* tetragonal ordered Sc0.25In0.25Al0.5N (space group P-4m2): rSCAN computed smallest direct gap 2.496 eV
* tetragonal La4AuAl (space group P4/mmm): DFT (r2SCAN) lattice constant a 3.911 Å, lattice constant c 11.58 Å, density 7.308 g/cm³, mean distance to the nearest neighbour 3.260 Å, mean distance from Au to its 8 nearest neighbours 3.254 Å
* orthorhombic In2AlBAs4 (space group Amm2): hybrid DFT (HSE06) (remark: doubtful: the gap is so narrow that the bands may be inverted) hole mass (harmonic mean over directions) 0.066 m_e
* tetragonal Cu2OSe (space group I-42d): DFT (r2SCAN) density of states within about 0.2 eV of the Fermi level 0.890 states/eV per atom
* rhombohedral KCuCl2 (space group R-3m): DFT (LDA) lowest optical phonon at the zone centre (negative if imaginary) 93.63 cm⁻¹, mean electronic relative permittivity 2.488, long-wavelength refractive index (mean over directions) 1.577, birefringence (extraordinary less ordinary index) 0.162
* rhombohedral ditungsten nitride (space group R-3m), at 8 GPa: DFT (r2SCAN) density of states within about 0.2 eV of the Fermi level 0.532 states/eV per atom, mean Fermi velocity 4.100 10⁵ m/s
* monoclinic Sr2Sb2O2S3 (space group C2/m), -1.2% biaxial strain in the (001) plane: DFT-PBEsol volume 21 Å³/atom
* cubic IrCuAl2 (space group Fm-3m): PET-OMat-S (machine-learned potential) shear modulus (Hill average) 46.66 GPa, Young's modulus (Hill average) 128.1 GPa, elastic constant C11 186.6 GPa, elastic constant C12 158.4 GPa, elastic constant C44 97.85 GPa, Poisson's ratio (Hill average) 0.373
* rhombohedral palladium(II) hexafluoropalladate(IV) (space group R-3c): BLYP lowest optical phonon at the zone centre (negative if imaginary) 132.7 cm⁻¹
* tetragonal BaCdGa3 (space group I-4m2): vdW-DF2 volume 28 Å³/atom
* orthorhombic Pt2Rh3Au4 (space group Fmm2): WC (remark: doubtful) density of states within about 0.4 eV of the Fermi level 1.339 states/eV per atom
* tetragonal LaRhGe3 (space group I4mm): hybrid DFT (HSE06) density of states within about 0.2 eV of the Fermi level 0.259 states/eV per atom
* In2GaAlSb2AsP (space group Cm): DFT-PBEsol (remark: doubtful: the gap is so narrow that the bands may be inverted) mean electron effective mass 0.03 m_e
* Au4H4SeS3 (space group Cm): rVV10 formation energy -0.1 eV/atom
* monoclinic Ti2MoZr6N3 (space group C2/m): DFT (r2SCAN) density of states within about 0.4 eV of the Fermi level 0.707 states/eV per atom, highest zone-centre vibration of the computed cell 687.4 cm⁻¹, energy of mixing from MoZr2N and TiZr2N in the Immm structure -12.29 meV/atom
* La2O2Se (space group P-3m1), at 0.5 GPa: hybrid DFT (HSE06) computed smallest direct gap 3.659 eV
* orthorhombic TaRuPtPd (space group Pmmm): DFT (r2SCAN) (remark: doubtful: differences from other cells or methods may come from unequal k-meshes, smearings or other settings; without LO-TO splitting) highest zone-center phonon frequency 221 cm-1
* orthorhombic ordered Ta3Te1.5S0.5 (space group Amm2), -2% uniaxial strain along [010]: r2SCAN+D3(BJ) lattice constant a 4.842 Å, lattice constant b 4.729 Å, lattice constant c 18.53 Å, density 11.75 g/cm³, mean distance to the nearest neighbour 2.725 Å, shortest distance from S to its first shell of neighbours 2.552 Å
* tetragonal NbIrCo2 (space group P4/mmm), +1.6% biaxial strain in the (110) plane: PET-OMat-S (machine-learned potential) lowest optical phonon at the zone centre (negative if imaginary) 129.7 cm⁻¹
* orthorhombic Ba2WO5 (space group Pnma), +3% uniaxial strain along [001], other dimensions held: hybrid DFT (HSE06) computed band gap 4.2 eV; vs experiment: unstrained Ba2WO5 (Pnma): band gap 3.9 eV (powder, UV-vis diffuse reflectance)
* tetragonal V2Cr3 (space group I4/mmm): DFT-PBEsol density of states within about 0.4 eV of the Fermi level 0.751 states/eV per atom
* tetragonal WPd4 (space group I4/mmm): hybrid DFT (HSE06) (remark: doubtful) density of states within about 0.2 eV of the Fermi level 0.589 states/eV per atom
* monoclinic Na3La3S3Te2Se (space group Cm): BEEF-vdW (remark: doubtful) mean electron effective mass 0.91 m_e
* BaCuZnGa2 (space group I-4m2): hybrid DFT (HSE06) lowest optical phonon at the zone centre (negative if imaginary) 49.24 cm⁻¹
* trigonal KGeP (space group P3m1): DFT (LDA) hole mass (harmonic mean over directions) 0.300 m_e, shear modulus (Hill average) 25.82 GPa, Young's modulus (Hill average) 64.40 GPa, elastic constant C11 94.12 GPa, elastic constant C12 22.74 GPa
* cubic K4AuCl3 (space group Pm-3m): DFT-PBEsol static dielectric constant 6
* rhombohedral Ti2GaO (space group R3m): DFT (LDA) (remark: doubtful: it includes the strain energy of another functional's geometry) formation energy -1.7 eV/atom
* tetragonal MgAg2SiS4 (space group P-42m): DFT (r2SCAN) density 3.807 g/cm³, mean distance to the nearest neighbour 2.283 Å, lattice constant a 5.432 Å, lattice constant c 5.860 Å, mean distance from the Si site to its 4 nearest neighbours 2.140 Å
* MgHg2Se2Te (space group Cmc21): mTASK computed band gap 0.6 eV
* monoclinic BiSbSSe2 (space group C2/m): r2SCANh computed band gap 0.6 eV
* rhombohedral ZnAlPSe (space group R3m), +2.4% biaxial strain in the (0001) plane: PET-OMAD-S (machine-learned potential) volume 22 Å³/atom
* Nb2TaMo (space group C2/m), on the lattice of Nb2WMo: DFT (r2SCAN) mean distance to the nearest neighbour 2.784 Å, mean distance from the Ta site to its 8 nearest neighbours 2.789 Å